{"formula": "CoAs", "sg": "P63mc", "xc": "r2SCAN", "remark": "doubtful", "elastic Debye temperature [K]": 305.9, "experiment": "CoAs (orthorhombic MnP-type, Pnma): Debye temperature 397 K (single crystal, calorimetric, heat capacity)"}
{"formula": "tetragonal SiZrCN", "sg": "P4/mmm", "xc": "r2SCAN", "elastic Debye temperature [K]": 789.4}
{"formula": "CsLiO", "sg": "P63/mmc", "xc": "optB88-vdW", "elastic Debye temperature [K]": 280.1}
{"formula": "monoclinic ZnSiO3", "sg": "C2/m", "xc": "LDA", "elastic Debye temperature [K]": 545.6}
{"formula": "K2PdO2", "sg": "Immm", "xc": "PBEsol", "elastic Debye temperature [K]": 245.6}
{"formula": "tetragonal ZrZn2Al", "sg": "P4/mmm", "case": "using the ZrZn2Ga cell parameters", "xc": "PBEsol", "elastic Debye temperature [K]": 451.1}
{"formula": "Ga7P4As2Sb", "sg": "Cm", "xc": "GFN1-xTB (tight binding)", "elastic Debye temperature [K]": 318.1}
{"formula": "h-ScN", "xc": "PBE", "elastic Debye temperature [K]": 615.9, "experiment": "ScN (Fm-3m): Debye temperature 721 K"}
{"formula": "HgTe", "sg": "P63/mmc", "xc": "optB88-vdW", "elastic Debye temperature [K]": 108.0, "experiment": "HgTe (F-43m): Debye temperature 147.5 K (calorimetric, limit T to 0 K)"}
{"formula": "hexagonal Ag2O", "sg": "P-3m1", "xc": "revPBE+D3(BJ)", "elastic Debye temperature [K]": 248.8, "experiment": "Ag2O (Pn-3m): Debye temperature 90 K"}
{"formula": "monoclinic In7P5As2", "sg": "C2", "case": "ordering with C2 symmetry, 48% of pairs unlike", "xc": "GFN1-xTB (tight binding)", "elastic Debye temperature [K]": 231.5}
{"formula": "D022 HfAl3", "xc": "r2SCAN", "elastic Debye temperature [K]": 490.4}